With DFT (LDA), we obtain for TlGeI3 (space group Cmcm) an atomic volume of 33.3 Å³ per atom.

With MACE-MPA-0 (machine-learned potential), we obtain for HgTe₂Zn (space group R3m) (biaxial ε_∥ = +2.4%, (11-20) plane) an atomic volume of 34.3 Å³ per atom.

Calculations on Ga₂LiZn (space group P2/m) with DFT (r2SCAN) yield an atomic volume of 15.5 Å³ per atom.

Calculations on TiMo3N2 (space group Imm2) with PET-MAD-S 1.6 (machine-learned potential) yield an atomic volume of 11.9 Å³ per atom.

Calculations on AlBN₄Sc₂ (space group P3m1) (at 8 GPa) with DFT (PBEsol) yield an atomic volume of 10.8 Å³ per atom.

With DFT (LDA), we obtain for Ga3AlP2As2 (space group Pm) (+0.8% biaxial strain in the (001) plane) an atomic volume of 21.2 Å³ per atom.

With MACE-MPA-0 (machine-learned potential), we obtain for Mn₂Se₄Zn (space group Fd-3m) (biaxial ε_∥ = -1.2%, (001) plane) an atomic volume of 21.6 Å³ per atom.

Calculations on double perovskite AgAsCl₆Cs₂ (uniaxial strain ε = +1.2% along [001]) with DFT (PBEsol) yield an atomic volume of 27.8 Å³ per atom.

Calculations on Cu3Au-type HfIr₃ with MACE-MPA-0 (machine-learned potential) yield an atomic volume of 15.7 Å³ per atom. In the lab, it shows a volume of 15.23 Å³/atom (diffraction).

Calculations on WP (tungsten phosphide) (space group P-6m2) with DFT (r2SCAN) yield an atomic volume of 14.5 Å³ per atom. As measured, WP (Pnma) has a volume of 14.39 Å³/atom (diffraction).

With rev-vdW-DF2, we obtain for NbSe₄W (space group P-3m1) (biaxial ε_∥ = -2.4%, (0001) plane) an atomic volume of 20.5 Å³ per atom.

With vdW-DF, we obtain for LiNbO3-type lithium tantalate an atomic volume of 11.1 Å³ per atom. When it is measured, the volume is 10.57 Å³/atom (293 K, diffraction).

With DFT (PBE), we obtain for CuH₄NaPd (space group I-4m2) an atomic volume of 10.3 Å³ per atom.

Calculations on ReCl6 (space group R-3) (-3% uniaxial strain along [0001]) with rev-vdW-DF2 yield an atomic volume of 23.2 Å³ per atom.

With vdW-DF2, we obtain for Cu2Sb (space group P4/nmm) an atomic volume of 19.0 Å³ per atom. In the lab, Cu2Sb (P4/nmm) shows a volume of 16.28 Å³/atom (diffraction).

With DFT (PBE), we obtain for β-NbRu an atomic volume of 16.0 Å³ per atom. Experiment gives it a volume of 16.14 Å³/atom (diffraction).

With DFT (PBEsol), we obtain for TaH₂ (tantalum dihydride) (space group Fm-3m) an atomic volume of 7.6 Å³ per atom.

With PET-OMAD-S (machine-learned potential), we obtain for TiNbCN (space group R3m) an atomic volume of 10.2 Å³ per atom.

With DFT (r2SCAN), we obtain for Al₂NbRu₄Ti (space group P4/mmm) (biaxial ε_∥ = -1%, (001) plane) an atomic volume of 14.1 Å³ per atom.

Calculations on rock-salt lead sulfide with MACE-MPA-0 (machine-learned potential) yield an atomic volume of 27.3 Å³ per atom. Experiment gives it a volume of 25.98 Å³/atom (200 K, diffraction).

Calculations on C₂NbSi (space group P6₃mc) (uniaxial strain ε = -0.8% along [11-20]) with DFT (PBE) yield an atomic volume of 12.4 Å³ per atom.

With MS2, we obtain for O₁₂ReW₃ (space group Cm) (at 5 GPa) an atomic volume of 13.5 Å³ per atom.

Calculations on CoAgAl2 (space group P4/mmm) (spins ferromagnetic) with DFT (LDA) yield an atomic volume of 13.2 Å³ per atom.

With PET-OMAD-S (machine-learned potential), we obtain for ScTaO4 (space group P2/c) (at 10 GPa) an atomic volume of 10.9 Å³ per atom.